Simulation summary

We ran DFT (r2SCAN) on CsRuBr3 (space group P6_3/mmc, no. 194) and found that its heat of formation is -0.99 eV per atom.
When LiGe2Br5 (space group C2/c) is calculated with r2SCAN+rVV10, the heat of formation is -0.84 eV per atom.
When Li5I2Br3 (space group Cmc2_1, no. 36) is calculated with r2SCAN+D4, the heat of formation is -1.59 eV per atom.
We ran DFT (PBEsol) on ScOsIr6 (space group Fm-3m, no. 225) and found that its heat of formation is -0.35 eV per atom.
When Tl2HgS2 (space group Pbam, no. 55) is calculated with r2SCAN+rVV10, the heat of formation is -0.33 eV per atom.
When LiAcBi2Te (space group P4/nmm) is calculated with DFT (LDA), the heat of formation is -0.91 eV per atom.
We ran DFT (PBEsol) on SrNi4Ga (space group P-6m2, no. 187) and found that its heat of formation is -0.22 eV per atom.
We ran r2SCAN+rVV10 on Pb2OSe (space group Pmmn, no. 59) and found that its heat of formation is -0.89 eV per atom.
When CeRuC2 (space group Cmcm, no. 63) is calculated with DFT (r2SCAN), the heat of formation is -0.31 eV per atom.
When Ge2SeS (space group Pmc2_1, no. 26) is calculated with DFT (r2SCAN), the heat of formation is -0.22 eV per atom.
When Si2CN2H2 (space group Aea2, no. 41) is calculated with r2SCAN+D4, the heat of formation is -0.72 eV per atom.
We ran DFT (r2SCAN) on CeOsPN (space group P4/nmm, no. 129) and found that its heat of formation is -0.88 eV per atom.
When LiSr2NF2 (space group Immm, no. 71) is calculated with DFT (r2SCAN), the heat of formation is -2.39 eV per atom.
We ran DFT (r2SCAN) on stillwellite-type SrBPO5 and found that its heat of formation is -2.91 eV per atom.
When PdSn2 (space group Cmce, no. 64) is calculated with DFT (r2SCAN), the heat of formation is -0.33 eV per atom. Experiment gives PdSn2 (I41/acd) a formation enthalpy of -150 kJ/mol (at 300 K, by direct drop calorimetry).
When AlB (space group P6_3/mmc, no. 194) is calculated with r2SCANh, the heat of formation is 0.01 eV per atom.
When MgPt2Al2 (space group P-3m1, no. 164) is calculated with DFT (PBEsol), the heat of formation is -0.88 eV per atom.
When Lu2RuCF2 (space group Immm, no. 71) is calculated with r2SCAN+rVV10, the heat of formation is -2.22 eV per atom.
We ran DFT (r2SCAN) on LaLuPd2Si6 (space group P4mm, no. 99) and found that its heat of formation is -0.61 eV per atom.
When half-Heusler LiMgBi is calculated with DFT (r2SCAN), the heat of formation is -0.54 eV per atom.
We ran r2SCAN+rVV10 on Ge2SiH (space group P-3) and found that its heat of formation is 0.03 eV per atom.
We ran DFT (r2SCAN) on BaTl2 (space group Imma, no. 74) and found that its heat of formation is -0.50 eV per atom.
When LiTaN2 (space group I4_1/amd, no. 141) is calculated with optB86b-vdW, the heat of formation is -1.24 eV per atom.
We ran DFT (r2SCAN) on W(PO4)N (space group Cc, no. 9) and found that its heat of formation is -1.88 eV per atom.
We ran DFT (PBEsol) on NaAlSiS4 (space group I-4) and found that its heat of formation is -0.98 eV per atom.
We ran DFT (r2SCAN) on ScNb2Ru3 (space group P-3m1) and found that its heat of formation is -0.47 eV per atom.
When RbNbO3 (space group C2/m) is calculated with DFT (r2SCAN), the heat of formation is -2.71 eV per atom.
We ran DFT (r2SCAN) on LiPdAl2 (space group Fm-3m, no. 225) and found that its heat of formation is -0.65 eV per atom.
We ran hybrid DFT (HSE06) on 2H-CuScO2 (space group P6_3/mmc, no. 194) and found that its heat of formation is -2.53 eV per atom.
When La4N2S3 (space group Pnnm, no. 58) is calculated with r2SCAN+rVV10, the heat of formation is -2.24 eV per atom.
We ran PBE0 on Ba3Nb6Si4O26 (space group P31m, no. 157) and found that its heat of formation is -2.99 eV per atom.
When V2GaAl5 (space group P-4m2, no. 115) is calculated with DFT (r2SCAN), the heat of formation is -0.32 eV per atom.